Computed values

HfTiS₄ in P2₁/m by DFT-PBEsol -> cell length a 6.764 Å, b 3.643 Å, c-axis lattice parameter 9.159 Å, mass density 5.407 g/cc, average nearest-neighbour interatomic distance 2.466 Å, angle β between the conventional lattice vectors a and c 105.2 °
InGa₄Sb₅ in I-4 by DFT-PBEsol -> lowest q = 0 optical phonon frequency ν_opt (minus sign if imaginary) 59.69 cm⁻¹
TiNbAl₂ in P4/mmm by DFT-PBE -> computed band-gap energy 0.00 eV
CaTiO3 in P4mm, on the lattice of SrTiO3 by r2SCAN+D3(BJ)-ATM -> total (electronic + ionic) dielectric constant 459.9 [experiment: unstrained CaTiO3 (perovskite, Pnma): static permittivity = 160 (ceramic, 298 K)]
InBNP in P3m1 by PET-MAD-S 1.6 (machine-learned potential) (remark: doubtful: it includes the strain energy of another functional's geometry) -> ΔHf -0.05 eV per atom
spinel LiTi2O4 in Fd-3m, +1.5% biaxial strain in the (001) plane by MACE-MPA-0 (machine-learned potential) -> V/N 10.9 Å³/atom [experiment: unstrained LiTi2O4 (Fd-3m): volume = 10.55 Å³/atom (diffraction)]
InAlN₂ in I-42d, +1.2% biaxial strain in the (001) plane by HSE06@PBE -> computed band-gap energy 2.39 eV [experiment: Al0.5In0.5N (alloy, wurtzite, P63mc): optical gap = 2.56 eV (film, sputtered on sapphire, degenerate n-type 10^20-10^21 cm-3, Burstein-Moss shifted)]
ScBi₂FeO₆ in R3 by SevenNet-l3i5 (machine-learned potential) -> arithmetic mean of the Voigt and Reuss shear moduli 45.70 GPa, aggregate Young's modulus Y (VRH) 119.5 GPa, elastic modulus C11 200.8 GPa, elastic modulus C12 109.1 GPa, elastic modulus C13 56.29 GPa, elastic modulus C33 131.3 GPa